r2SCANh predicts that stannite-type Cu2ZnGeSe4 has an E_form of -0.5 eV per atom.

As measured, CrSi2 (P6222) has a formation enthalpy of -100.5 kJ/mol (hexagonal, 298 K). PET-OMATPES (a learned potential that was trained on r2SCAN), at its own relaxed structure and not DFT's predicts that hexagonal CrSi2 has an E_form of -0.3 eV per atom.

r2SCAN0 gives LuNiC2 [Amm2] an E_form of -0.4 eV per atom.

When As2O3 (P21/c) is measured, the formation enthalpy is -313 kcal/mol for As4O6 (monoclinic, 298 K). PBE0 predicts that claudetite I (As2O3) has an E_form of -1.2 eV per atom.

Measurements on GaCl3 (C2/m) find a formation enthalpy of -525 kJ/mol (298 K, thermochemical tables). revPBE+D3 predicts that GaCl3 [C2/m] has an E_form of -1.2 eV per atom.

vdW-DF-cx gives KInS2 [C2/c] an E_form of -1.0 eV per atom.

When Ni3S2 (R32) is measured, the formation enthalpy is -48.5 kcal/mol (heazlewoodite). r2SCAN+D3 gives rhombohedral Ni3S2 an E_form of -0.5 eV per atom.

vdW-DF2 gives Gd(NO3)(OH)2 [P21] an E_form of -1.6 eV per atom.

RPBE predicts that hexagonal TbInO3 [P63cm] has an E_form of -2.4 eV per atom.

When Cs2CrO4 (Pnma) is measured, the formation enthalpy is -341.57 kcal/mol (298 K). HSE06+D3 predicts that Cs2CrO4 [Pnma] has an E_form of -1.9 eV per atom.

HSEsol predicts that Ga4SnS7 [Pc] has an E_form of -0.8 eV per atom.

LAK predicts that Hf2SnC MAX phase [P63/mmc] has an E_form of -0.7 eV per atom.

Experimentally, LiBO2 (P21/c) has a formation enthalpy of -1032.2 kJ/mol (298.15 K). PET-OMATPES (a learned potential that was trained on r2SCAN), at its own relaxed structure and not DFT's predicts that LiBO2 [P21/c] has an E_form of -2.6 eV per atom.

MACE-MPA-0 (a learned potential that was trained on PBE), at its own relaxed structure and not DFT's predicts that half-Heusler ZrNiSn [F-43m] has an E_form of -0.7 eV per atom.

r2SCAN gives CaAlSiN3 [Cc] an E_form of -1.5 eV per atom.

HSE06 gives Pb2Nb2O3(SeO3)4 [C2/c] an E_form of -1.5 eV per atom.